Simulation summary

chloromagnesite (magnesium chloride) | PBE+D3(BJ) | minimum optical phonon frequency ω_min at the Γ point (imaginary modes negative) 156.9 1/cm
CoLiNa2F6 [P21/c] | DFT (r2SCAN) | highest spin magnetic moment among all atomic sites 3.240 μ_B
VLi2NaF8 [Cmcm] | PBE+U | net magnetization 0.0 μ_B/atom
HfSnS4 [P2/m], +3% biaxial strain in the (100) plane | r2SCAN+rVV10 | average volume per atom 24 A^3/atom
titanium dioxide [P3121] | PBE+U | calculated direct gap E_g,dir 3.985 eV [measured: TiO2 (anatase, I41/amd): smallest direct gap 3.98 eV (experiment quoted from earlier work)]
V2TiHfO8 [P2], +1.6% biaxial (001) strain at constant perpendicular cell length | MACE-MPA-0 (machine-learned potential) | E_strain 6.636 meV atom⁻¹ | mean biaxial stress (tension positive) 5.208 GPa
Al4Ni3 [R-3m], +4.5% shear, axes [0001] and [1-100] | DFT-PBE | DOS within ~0.2 eV of E_F 0.569 states/eV per atom
Mo2WN3 [P-6m2] | rSCAN | DOS within ~0.4 eV of E_F 0.450 states/eV per atom
rhombohedral Sb [R-3m], -2.4% biaxial strain in the (0001) plane | DFT (LDA) | calculated band gap E_g 0.0 eV [measured: unstrained Sb (amorphous): band gap 0.1 eV]
TiWN2 [P-6m2], at 4 GPa | DFT (r2SCAN) | average volume per atom 10 A^3/atom
AlInAs2 [P4/mmm] | DFT-PBEsol | enthalpy of formation -0.1 eV per atom
CaV2F8 [I4/mmm] | DFT (r2SCAN) | net magnetization 0.4 μ_B/atom
Ga4N2PAs [I-42m], +2% equibiaxial strain in (110) | DFT (r2SCAN) | E_strain 9.652 meV atom⁻¹ | mean biaxial stress (tension positive) 4.742 GPa
Nb2TaCN2 [P-6m2] | DFT-PBEsol | DOS within ~0.2 eV of E_F 0.407 states/eV per atom | shear modulus (VRH average) 202.7 GPa | Hill-averaged Young's modulus 503.8 GPa | C11 581.0 GPa | C12 214.9 GPa | C13 135.1 GPa
platinum diantimonide [Pa-3], same cell size and shape as PtBi2 | rev-vdW-DF2 | calculated band gap E_g 0.0 eV [measured: unstrained PtSb2 (pyrite, Pa-3): band gap 0.1 eV (indirect, optical absorption)]
Zr2HfSiO8 [Pmm2] | DFT-PBE (remark: without LO-TO splitting) | highest Γ-point phonon frequency 704 1/cm